{"compound": "LaIO4", "space_group": "C2221", "method": "r2SCAN+rVV10", "average volume per atom [Å³ per atom]": 15.8}
{"compound": "InTaOCl4", "space_group": "C2", "method": "r2SCAN+rVV10", "average volume per atom [Å³ per atom]": 23.5}
{"compound": "CsCl-type HoHg", "method": "r2SCAN", "average volume per atom [Å³ per atom]": 24.8, "experiment": "volume 24.23 Å³/atom (diffraction)"}
{"compound": "LaY2IrCl3", "space_group": "P21/m", "method": "r2SCAN+rVV10", "average volume per atom [Å³ per atom]": 27.9}